Calculated properties

At the r2SCAN level, W3Ag (space group P2/m) shows an average DOS within approximately ±0.2 eV of the Fermi level of 0.620 states/eV per atom and an average Fermi velocity of 3.862 10⁵ m/s.
According to PBE, L10 GaTi (+2.4% isotropic strain within the (001) plane) (remark: without LO-TO splitting) has a highest phonon wavenumber at q = 0 (without LO–TO splitting) of 257 1/cm.
At the PBE level, LiMg2Pt (space group Fm-3m) shows a volume of 16.7 Å³ per atom.
According to GW (G0W0 from PBE), ordered Mg$_{0.25}$Zn$_{0.75}$O (space group P3m1) has a calculated energy gap of 2.54 eV. When Mg0.25Zn0.75O (alloy, P63mc) is measured, the band gap is 3.83 eV (film, optical absorption).
According to PBE, trilithium bismuthide (Li$_3$Bi) (space group P6$_3$/mmc) (-2.4% [0001] uniaxial strain, lateral dimensions fixed) has an electron effective mass m* of 0.27 m0.
According to SevenNet-0 (machine-learned potential), trigonal lithium metaniobate (+1.6% strain applied along the [11$\bar{2}$0] axis) has a volume of 11.2 Å³ per atom. When unstrained LiNbO3 (R3c) is measured, the volume is 10.62 Å³/atom (300 K, diffraction).
According to HSE06@PBE, Te2MoO9 (space group Cmmm) has a calculated energy gap of 1.48 eV.
According to PBE, PtNi3Ge4 (space group Pm) has an enthalpy of formation of -0.32 eV/atom.
According to PBE, a sheet of S$_4$SeTe$_3$Ti$_4$ (biaxial strain ε$_∥$ = +1.2%) has a workfunction of 4.73 eV.
According to LDA, Al$_2$AsN (space group P4/mmm) has a lowest zone-center optical phonon frequency (negative if imaginary) of -324.2 1/cm.
At the LDA level, rock-salt magnesium monoxide (-1.6% strain applied along the [111] axis) shows a lowest zone-center optical phonon frequency (negative if imaginary) of 423.0 1/cm, a direction-averaged optical dielectric constant of 3.087, a long-wavelength refractive index n$_∞$ averaged over polarisation directions of 1.757 and a birefringence Δn (n$_e$ − n$_o$) of -0.009. When unstrained MgO (Fm-3m) is measured, the electronic permittivity is 2.95 (square of refractive index). When unstrained MgO (periclase, Fm-3m) is measured, the refractive index is 1.74 (visible light).
According to PBEsol, AsCu$_4$P$_3$Zn$_4$ (space group P$\bar{4}$3m) (+3% isotropic strain within the (001) plane) has an average DOS within approximately ±0.4 eV of the Fermi level of 0.112 states/eV per atom.
According to AM05, MoN$_2$V (space group P6$_3$/mmc) has an average DOS within approximately ±0.2 eV of the Fermi level of 0.301 states/eV per atom.
According to PBE, Ba$_2$Cr$_2$CuP$_4$ (space group Ibam) has an enthalpy of formation of -0.69 eV/atom.
At the mBJ level, As$_2$MgO$_8$Si (space group Amm2) (+2% [010] uniaxial strain, lateral dimensions fixed) (remark: doubtful) shows a hole eff. mass (directional harmonic avg.) of 3.402 m0.
At the PBEsol level, cadmium orthosilicate (Cd$_2$SiO$_4$) (space group Pbam) shows a calculated lowest direct bandgap of 0.856 eV.
At the PBEsol level, L10 FePt shows a volume of 13.4 Å³ per atom. Measurements on it find a volume of 13.80 Å³/atom (diffraction).
According to PBEsol, W (space group Im-3m) has a ρ$_{calc}$ of 19.45 g/cm3, a mean nearest-neighbor separation of 2.732 angstrom, a length of lattice vector a of 3.154 angstrom and an average distance from the W site to its 8 nearest neighbors of 2.732 angstrom. In the lab, it shows a density of 19.26 g/cm³ (bcc, 293 K) and a = 3.16 Å (bcc, 298 K).
At the GLLB-SC level, double perovskite barium calcium tungsten oxide (space group Fm$\bar{3}$m) shows an electron effective mass m* of 1.18 m0.
At the PBEsol level, ordered Mg$_{0.2}$Zn$_{0.8}$S (space group R3m) shows an electron effective mass m* of 0.18 m0.
According to mBJ, O$_7$Sc$_3$Ta (space group C222$_1$) (+1.6% isotropic strain within the (010) plane) has an electron effective mass m* of 1.69 m0.
At the LDA+SOC level, elemental tin (Sn) (space group P6$_3$/mmc) shows an average DOS within approximately ±0.2 eV of the Fermi level of 0.078 states/eV per atom.
According to PBE+D3(BJ), HgPbSeTe (space group R3m) has a volume of 35.3 Å³ per atom.
According to LDA+SOC, ordered W$_{0.5}$Mo$_{0.5}$Te$_2$ (space group P$\bar{6}$m2) has a calculated energy gap of 0.46 eV.
According to PBE, Hf3Ti4N7 (space group R-3m) (at 4 GPa) has a change in cell volume of -1.447 %.
According to SevenNet-0 (machine-learned potential), Co$_3$Ge$_2$Hf$_3$Si (space group P$\bar{6}$) has a Hill-averaged shear modulus G$_H$ of 47.64 GPa, a VRH-averaged elastic modulus E of 130.3 GPa, a stiffness matrix element C11 of 213.5 GPa, a stiffness matrix element C12 of 126.5 GPa, a stiffness matrix element C13 of 146.6 GPa and a stiffness matrix element C33 of 210.5 GPa.
According to HSE03, barium diselenide (BaSe$_2$) (space group I4/mmm) has a calculated energy gap of 1.78 eV.
According to PBE, AgBaF$_6$Ga (space group P312) has a ρ$_{calc}$ of 4.450 g/cm3, a mean nearest-neighbor separation of 2.075 angstrom, a length of lattice vector a of 5.880 angstrom, a c-axis lattice parameter of 5.345 angstrom and an average distance from the Ag site to its 6 nearest neighbors of 2.459 angstrom.
According to PBEsol, Cu3Au-type Pt$_3$Sn (-1.5% isotropic strain within the (110) plane) has a volume of 15.9 Å³ per atom. In experiments on unstrained Pt3Sn (Pm-3m), the volume is 16.00 Å³/atom (diffraction).
At the PBE level, Cd4Se2STe (space group Pmm2) (+3% uniaxial strain along [100], other dimensions held) shows an energy relative to the unstrained structure of 4.924 meV per atom and a longitudinal stress in uniaxial tension (+) or compression (−) of 1.947 GPa.
At the Tersoff (force field) level, 2H-Si$_{0.5}$Ge$_{0.5}$ (+1.2% strain applied along the [11$\bar{2}$0] axis) shows a lowest zone-center optical phonon frequency (negative if imaginary) of 124.5 1/cm.
According to LDA, WO3 (space group P-421m) has an enthalpy of formation of -2.49 eV/atom. Experiment gives WO3 (P21/c) a formation enthalpy of -842.9 kJ/mol.